- AlY (Pm-3m): PET-MAD-S 1.6 (machine-learned potential) V/N 23 Å³/atom
- weberite-type La3NbO7 (Pnma, no. 62): r2SCAN meta-GGA V/N 15 Å³/atom; vs lab value: volume = 14.94 Å³/atom (diffraction)
- In2GaTe2S (P4mm, no. 99), at 2 GPa: TM R(589 nm) 37.62 %, 589 nm refractive index 3.000, Im(ñ) at 589 nm 1.799, 193 nm refractive index 1.009, Im(ñ) at 193 nm 2.141
- CuGaSi2O6 (R3, no. 146), -1% biaxial strain in the (0001) plane: r2SCAN meta-GGA V/N 9 Å³/atom
- Ti5TaRu6 (Cmmm, no. 65): r2SCAN meta-GGA longest Ru–X distance (X = first-shell neighbor) 2.694 Å
- CsAs4N3O6 (P6/mmm, no. 191), +5.4% shear strain between [1-100] and [11-20]: HSE06 hybrid DFT average electron effective mass 0.45 m₀
- Sc3IrRhGe (I4/mmm): PET-MAD-S 1.6 (machine-learned potential) (remark: doubtful: it relaxed to a cell whose proportions differ from the given one's by over 8%) lowest optical phonon frequency at Γ (imaginary shown as negative) 70.18 cm-1
- ordered TiS0.8Se1.2 (Cm, no. 8), Cm order with 47% unlike pairs: r²SCAN+D3(BJ) V/N 21 Å³/atom
- CaVNO2 (I4/mcm): r2SCAN meta-GGA formation enthalpy -2.3 eV atom⁻¹
- Cd3AsCl3 (Pm, no. 6): PET-OMAD-S (machine-learned potential) bulk elastic modulus 22 GPa
- LiSbO2 (P4/nmm): TPSS average electron effective mass 0.27 m₀
- Pb4Cd2Te5Se (C2/m, no. 12), -1% biaxial strain in the (001) plane: r2SCAN meta-GGA longest Pb–X distance (X = first-shell neighbor) 3.334 Å, out-of-plane strain ε⊥ for the (001) orientation 1.022 %
- body-centered cubic Pd: PET-MAD-S 1.6 (machine-learned potential) relative energy vs. the P63/mmc polymorph 31.13 meV/atom
- LiFe3C (Pm-3m, no. 221): DFT-LDA total magnetic moment per atom 1.0 μB/atom
- Ba6Zn2HgIn3 (Immm, no. 71), +4.5% shear strain between [010] and [100]: MACE-MPA-0 (machine-learned potential) energy difference ΔE with respect to the unstrained lattice 4.852 meV/atom, shear component of the stress tensor 0.927 GPa
- ZrSnPt2Se8 (P1, no. 1), -2% biaxial strain in the (001) plane: r²SCAN+rVV10 energy difference ΔE with respect to the unstrained lattice 5.734 meV/atom, mean in-plane stress (negative in compression) -1.910 GPa